Calculated properties

## zinc tin phosphide [P-4m2, no. 115], +1% (001) biaxial strain
r²SCAN results
lattice constant a: 4.042 Å
lattice constant c: 5.576 Å
density: 4.484 g/cm³
mean distance to the nearest neighbour: 2.420 Å
shortest distance from P to its first shell of neighbours: 2.383 Å
longest distance from P to its first shell of neighbours: 2.532 Å
measured: unstrained ZnSnP2 (chalcopyrite, I-42d): density = 4.52 g/cm³ (298 K, X-ray)

## SrCoO6Br [P312, no. 149]
r²SCAN results
lattice constant a: 4.874 Å
lattice constant c: 5.440 Å
density: 4.784 g/cm³
mean distance to the nearest neighbour: 1.899 Å
shortest distance from O to its first shell of neighbours: 1.818 Å
longest distance from O to its first shell of neighbours: 1.872 Å

## palmierite-type strontium orthovanadate, -2.4% (0001) biaxial strain
r²SCAN results
lattice constant a: 5.475 Å
lattice constant c: 20.43 Å
density: 4.628 g/cm³
mean distance to the nearest neighbour: 1.884 Å
shortest distance from V to its first shell of neighbours: 1.700 Å
longest distance from V to its first shell of neighbours: 1.703 Å
measured: unstrained Sr3V2O8 (R-3m): a = 5.62, c = 20.113 Å (powder, 295 K, X-ray diffraction)

## Sb4Se4TeS [P2/m, no. 10], -0.5% (001) biaxial strain
r²SCAN+D3(BJ) results
lattice constant a: 6.936 Å
lattice constant b: 4.023 Å
lattice constant c: 10.05 Å
density: 5.840 g/cm³
mean distance to the nearest neighbour: 2.808 Å
shortest distance from Te to its first shell of neighbours: 3.039 Å

## Rh3Pt [I4/mmm]
r²SCAN results
lattice constant a: 3.833 Å
lattice constant c: 7.678 Å
density: 14.83 g/cm³
mean distance to the nearest neighbour: 2.710 Å
shortest distance from Rh to another atom: 2.710 Å

## TiNi2Al3 [P4/mmm, no. 123]
r²SCAN results
lattice constant a: 2.854 Å
lattice constant c: 9.683 Å
density: 5.182 g/cm³
mean distance to the nearest neighbour: 2.533 Å
mean distance from Ni to its 8 nearest neighbours: 2.477 Å

## ordered Mg0.4Cd0.6S [R3m, no. 160], external pressure of 2 GPa
r²SCAN results
lattice constant a: 4.054 Å
lattice constant c: 49.62 Å
density: 3.853 g/cm³
mean distance to the nearest neighbour: 2.461 Å
shortest distance from Cd to its first shell of neighbours: 2.507 Å
longest distance from Cd to its first shell of neighbours: 2.521 Å

## HfNi6Sn [P-6m2, no. 187]
r²SCAN results
lattice constant a: 5.239 Å
lattice constant c: 4.223 Å
density: 10.74 g/cm³
mean distance to the nearest neighbour: 2.518 Å

## ZnSe [I4/m]
GGA-PBEsol results
lattice constant a: 10.34 Å
lattice constant c: 3.987 Å
density: 4.498 g/cm³
mean distance to the nearest neighbour: 2.399 Å
mean distance from Se to its 4 nearest neighbours: 2.455 Å
measured: ZnSe (F-43m): density = 5.265 g/cm³

## Na2CuAg3Cl6 [C2, no. 5], -2.4% (100) biaxial strain
GGA-PBEsol results
remark: doubtful
lattice constant a: 13.09 Å
shortest distance from Na to its first shell of neighbours: 2.644 Å
strain normal to the (100) plane: 3.831 %

## α-arsenic selenide, -1% uniaxial deformation along [001]
r²SCAN+D3(BJ) results
lattice constant a: 4.359 Å
lattice constant b: 10.01 Å
lattice constant c: 12.65 Å
density: 4.923 g/cm³
mean distance to the nearest neighbour: 2.404 Å
shortest distance from As to its first shell of neighbours: 2.390 Å
measured: As2Se3 (P21/c): a = 4.3, b = 9.94, c = 12.906 Å (X-ray diffraction, on the paper's own axes); unstrained As2Se3 (monoclinic, P21/c): density = 4.85 g/cm³ (single crystal, 293 K)

## Cd2Hg2SeTe3 [Pmm2, no. 25]
HSE results
lattice constant a: 4.581 Å
lattice constant b: 9.153 Å
lattice constant c: 6.436 Å
density: 6.694 g/cm³
mean distance to the nearest neighbour: 2.763 Å
mean distance from Cd to its 4 nearest neighbours: 2.798 Å

## kesterite-type copper zinc germanium selenide
r²SCAN results
lattice constant a: 5.599 Å
lattice constant c: 11.11 Å
density: 5.540 g/cm³
mean distance to the nearest neighbour: 2.406 Å
measured: a = 5.61 Å (X-ray diffraction); Cu2ZnGeSe4 (stannite, I-42m): density = 5.549 g/cm³ (300 K, X-ray)

## CaZn2P2 [P-3m1, no. 164], -3% (0001) biaxial strain
GGA-PBEsol results
lattice constant a: 3.867 Å
lattice constant c: 6.846 Å
density: 4.360 g/cm³
mean distance to the nearest neighbour: 2.456 Å
shortest distance from Zn to its first shell of neighbours: 2.355 Å
longest distance from Zn to its first shell of neighbours: 2.519 Å
measured: unstrained CaZn2P2 (CaAl2Si2 type, P-3m1): a = 4.038, c = 6.836 Å (X-ray diffraction)

## Si3GeSn2 [I-4m2, no. 119]
r²SCAN results
lattice constant a: 4.142 Å
lattice constant c: 17.60 Å
density: 4.337 g/cm³
mean distance to the nearest neighbour: 2.518 Å
shortest distance from Sn to its first shell of neighbours: 2.576 Å
longest distance from Sn to its first shell of neighbours: 2.580 Å

## SrMgZnGa2 [I-4m2, no. 119], +1.5% (110) biaxial strain
r²SCAN results
lattice constant a: 4.413 Å
lattice constant c: 11.48 Å
density: 4.706 g/cm³
mean distance to the nearest neighbour: 2.782 Å
shortest distance from Mg to its first shell of neighbours: 2.718 Å
longest distance from Mg to its first shell of neighbours: 2.718 Å

## CdAlSbSe [R3m, no. 160], -3.6% (0001) biaxial strain
r²SCAN results
lattice constant a: 4.196 Å
lattice constant c: 21.76 Å
density: 5.107 g/cm³
mean distance to the nearest neighbour: 2.527 Å
shortest distance from Se to its first shell of neighbours: 2.417 Å
longest distance from Se to its first shell of neighbours: 2.669 Å

## Pb2Sn2SeTe3 [R3m, no. 160], -0.5% (0001) biaxial strain
HSE results
lattice constant a: 4.460 Å
lattice constant c: 44.59 Å
density: 7.221 g/cm³
mean distance to the nearest neighbour: 3.092 Å
shortest distance from Se to its first shell of neighbours: 2.964 Å
longest distance from Se to its first shell of neighbours: 3.212 Å

## ordered Sc0.5Ga0.5N [R3m, no. 160]
r²SCAN results
lattice constant a: 3.307 Å
lattice constant c: 32.67 Å
density: 4.595 g/cm³
mean distance to the nearest neighbour: 1.996 Å

## Hf4AuSnN2 [P-6m2, no. 187]
r²SCAN results
lattice constant a: 3.258 Å
lattice constant c: 14.12 Å
density: 13.54 g/cm³
mean distance to the nearest neighbour: 2.427 Å

## Ca2O2Cl3 [C2/m, no. 12], -2% uniaxial deformation along [100]
r²SCAN results
lattice constant a: 12.15 Å
lattice constant b: 4.061 Å
density: 2.408 g/cm³
mean distance to the nearest neighbour: 2.236 Å

## CsCl-type PdAl
r²SCAN results
lattice constant a: 3.051 Å
density: 7.799 g/cm³
mean distance to the nearest neighbour: 2.642 Å
measured: a = 3.036 Å (CsCl type, high-temperature phase), density = 7.812 g/cm³ (cubic, phase stable above 1128 K, X-ray)

## CaZrN2 [R-3m, no. 166]
HSE results
lattice constant a: 3.300 Å
lattice constant c: 16.77 Å
density: 5.019 g/cm³
mean distance to the nearest neighbour: 2.308 Å
mean distance from Ca to its 6 nearest neighbours: 2.488 Å

## NbRhCo4 [F-43m]
r²SCAN results
lattice constant a: 6.673 Å
density: 9.646 g/cm³
mean distance to the nearest neighbour: 2.493 Å

## B4PAsSb2 [R3m, no. 160], +0.5% uniaxial deformation along [11-20]
HSE results
lattice constant a: 3.501 Å
lattice constant c: 34.36 Å
density: 5.347 g/cm³
mean distance to the nearest neighbour: 2.072 Å
shortest distance from Sb to its first shell of neighbours: 2.183 Å
longest distance from Sb to its first shell of neighbours: 2.278 Å

## stibnite-type bismuth(III) sulfide, +1.5% (100) biaxial strain
r²SCAN+D3(BJ) results
lattice constant a: 11.20 Å
lattice constant b: 4.042 Å
lattice constant c: 11.24 Å
density: 6.710 g/cm³
mean distance to the nearest neighbour: 2.647 Å
shortest distance from S to its first shell of neighbours: 2.593 Å
measured: Bi2S3 (Pnma): a = 11.345, b = 3.994, c = 11.193 Å (diffraction, on the paper's own axes); unstrained Bi2S3 (bismuthinite, Pnma): density = 6.78 g/cm³ (natural mineral)

## Zr2TiNbN4 [I4/mmm, no. 139]
GGA-PBEsol results
lattice constant a: 4.437 Å
lattice constant c: 8.861 Å
density: 7.219 g/cm³
mean distance to the nearest neighbour: 2.195 Å

## thallium(I) iodide [P2_1/m, no. 11]
r²SCAN+rVV10 results
lattice constant a: 4.602 Å
lattice constant b: 5.168 Å
lattice constant c: 6.820 Å
density: 7.205 g/cm³
mean distance to the nearest neighbour: 3.317 Å
mean distance from I to its 7 nearest neighbours: 3.570 Å
measured: TlI (Cmcm): density = 7.09 g/cm³ (specific gravity)

## HfTiSn2C4 [P3m1, no. 156], -2% (11-20) biaxial strain
r²SCAN results
lattice constant a: 3.484 Å
lattice constant c: 11.20 Å
density: 7.092 g/cm³
mean distance to the nearest neighbour: 2.099 Å
shortest distance from Hf to its first shell of neighbours: 2.135 Å
longest distance from Hf to its first shell of neighbours: 2.151 Å

## herzenbergite (tin monosulfide), -0.75% (001) biaxial strain
r²SCAN results
lattice constant a: 11.26 Å
lattice constant b: 3.925 Å
lattice constant c: 4.597 Å
density: 4.928 g/cm³
mean distance to the nearest neighbour: 2.635 Å
shortest distance from Sn to its first shell of neighbours: 2.635 Å
measured: SnS (orthorhombic layered, Pnma): a = 3.98, b = 4.33, c = 11.18 Å (on the paper's own axes); unstrained SnS (herzenbergite, Pnma): density = 5.197 g/cm³ (calculated from X-ray cell)

## Ba2WMoO8 [I-4, no. 82]
HSE results
lattice constant a: 5.639 Å
lattice constant c: 12.77 Å
density: 5.582 g/cm³
mean distance to the nearest neighbour: 1.933 Å
mean distance from Ba to its 8 nearest neighbours: 2.783 Å

## HfPdZn2 [F-43m]
r²SCAN results
lattice constant a: 6.321 Å
density: 10.93 g/cm³
mean distance to the nearest neighbour: 2.737 Å